Ti₂ZrCN₂ in P3m1, -1% uniaxial deformation along [11̄00]
functional: PET-OMat-S (machine-learned potential)
strain energy per atom: 1.232 meV/atom
uniaxial stress σ (positive in tension): -3.734 GPa

wadsleyite (magnesium orthosilicate) in Imma, -1% uniaxial deformation along [001]
functional: GGA-PBEsol
distance from magnesium to the furthest atom in its first coordination sphere: 2.126 Å
avg. transverse strain ε_T: 0.235 %

ThFe₄Al₈ in I4/mmm
functional: PET-OMat-S (machine-learned potential)
isotropic shear modulus μ (Hill approximation): 82.33 GPa
Young's modulus E in the Hill approximation: 201.2 GPa
C11: 269.8 GPa
C12: 55.23 GPa
C13: 41.65 GPa
C33: 268.0 GPa

GeSb2SeTe3 in R3m
functional: rev-vdW-DF2
ΔE_f: 0.0 eV atom⁻¹

PtCoNi₂Si₄ in Pm
functional: PET-OMat-S (machine-learned potential)
wavenumber of the lowest-lying optical phonon at the Brillouin zone centre (negative if imaginary): 110.6 cm-1

hexagonal lanthanum(III) bromide, +1.2% (0001) biaxial strain
functional: GGA-PBEsol
strain energy per atom: 0.763 meV/atom
direction-averaged in-plane stress σ_ip (positive for tension): 0.370 GPa

AgAu₂N in P4/mmm, +1% biaxial strain parallel to (001), zero out-of-plane strain
functional: GGA-PBEsol
remark: without LO-TO splitting
maximum zone-center phonon frequency (no LO-TO splitting): 474 cm-1

Zr₂AgC in P6₃/mmc
functional: r²SCAN
volume per atom: 17 Å3/atom

W₂Se₃S, two-dimensional crystal
functional: GFN1-xTB (tight binding)
average electron effective mass: 0.46 mₑ

Au₅CuSn₆ in P3̄m1, +1.6% biaxial strain parallel to (0001), zero out-of-plane strain
functional: PBE+D3
calculated band gap: 0.0 eV

PbCaZrRuO₆ in F4̄3m
functional: GGA-PBE
ρ: 6.720 g cm⁻³
average nearest-neighbor distance: 2.161 Å
lattice constant a: 8.090 Å
average of the 6 shortest interatomic distances from the Ru site: 1.974 Å

SrZn₂Ge₂ in I4/mmm, +2% (001) biaxial strain
functional: SevenNet-0 (machine-learned potential)
volume per atom: 21 Å3/atom

Al₅As₂Sb₃ in I4̄m2, +1.5% biaxial strain parallel to (001), zero out-of-plane strain
functional: WC
calculated E_g^dir: 0.666 eV

ZnSnS3 in P3m1, started as P3m1
functional: PET-OMat-S+D3(BJ) (machine-learned potential)
volume per atom: 22 Å3/atom

Pb₂HfTiO₆ in P4/mmm
functional: MACE-MPA-0 (machine-learned potential)
C44: 79.89 GPa
ν_H: 0.286
polycrystalline P-wave velocity: 5.627 km s⁻¹
shear sound speed (polycrystalline): 3.081 km s⁻¹
Θ_D (elastic): 429.9 K

CdZnO2 in Cm
functional: GGA-PBE
remark: doubtful: the gap is so narrow that the bands may be crossed or inverted
calculated E_g^dir: 0.078 eV

WVGe2Si2 in P4mm
functional: r²SCAN
density of states N(E) averaged over approximately E_F ± 0.2 eV: 0.318 states/eV per atom

Al₃GaO₆ in Cm
functional: PET-OMAD-S (machine-learned potential)
volume per atom: 10 Å3/atom

SnSiO₄ in Cmmm, +1.2% (010) biaxial strain
functional: GGA-PBEsol
wavenumber of the lowest-lying optical phonon at the Brillouin zone centre (negative if imaginary): 153.6 cm-1

Hf₅NbC₂N₄ in P3̄m1
functional: GGA-PBE
ΔE_f: -1.6 eV atom⁻¹

AgI (silver(I) iodide) in Fm3̄m
functional: LDA
ρ: 7.599 g cm⁻³
average nearest-neighbor distance: 2.949 Å
lattice constant a: 5.899 Å
average of the 6 shortest interatomic distances from the I site: 2.949 Å
experiment: AgI (cubic): density = 5.683 g/cm³ (303 K)

BaCuF₄ in Cmc2₁
functional: GGA-PBEsol
density of states N(E) averaged over approximately E_F ± 0.4 eV: 0.324 states/eV per atom

ZrWO₅ in Pm, -3% (100) biaxial strain
functional: PET-MAD-S 1.6 (machine-learned potential)
strain energy per atom: 18.79 meV/atom
direction-averaged in-plane stress σ_ip (positive for tension): -7.238 GPa

NbReS₄, two-dimensional crystal
functional: GGA-PBE
average nearest-neighbor distance: 2.410 Å
thickness t measured between outermost atomic centres: 3.197 Å
lattice constant a: 3.211 Å
b lattice parameter: 5.565 Å
average of the 6 shortest interatomic distances from the Re site: 2.404 Å

TiO₂ (titania) in P3₂21
functional: HSE
calculated E_g^dir: 5.162 eV
experiment: TiO2 (anatase, I41/amd): smallest direct gap = 3.5 eV

SnCdTe₂, two-dimensional crystal
functional: GGA-PBE
remark: doubtful
CBM depth below vacuum: 3.8 eV

CdZn₆O₇ in R3m
functional: MACE-MPA-0 (machine-learned potential)
remark: without LO-TO splitting
maximum zone-center phonon frequency (no LO-TO splitting): 554 cm-1

Ta2O5 in Cmmm
functional: GGA-PBEsol
calculated E_g^dir: 2.732 eV
experiment: Ta2O5 (Amm2): band gap = 4.0 eV (powder, diffuse reflectance)

MgZnO2 in P-6m2, -0.75% biaxial strain in the (10-10) plane
functional: GGA-PBEsol
c lattice constant: 4.244 Å
ρ: 4.541 g cm⁻³
average nearest-neighbor distance: 2.009 Å
shortest O–neighbor distance in the first coordination shell: 2.008 Å
distance from oxygen to the furthest atom in its first coordination sphere: 2.122 Å
(101̄0) out-of-plane strain: 0.914 %

MgSnN₂ (magnesium tin nitride) in R3m, +1% (112̄0) biaxial strain
functional: PET-MAD-S 1.6 (machine-learned potential)
strain energy per atom: 2.070 meV/atom
direction-averaged in-plane stress σ_ip (positive for tension): 2.451 GPa

WSiC₂ in Pmn2₁
functional: LDA
density of states N(E) averaged over approximately E_F ± 0.2 eV: 0.449 states/eV per atom

Cr₃MoO₁₂ in P4
functional: PET-MAD-S 1.6 (machine-learned potential)
remark: doubtful: it relaxed to a cell whose proportions differ from the given one's by over 8%
wavenumber of the lowest-lying optical phonon at the Brillouin zone centre (negative if imaginary): -374.0 cm-1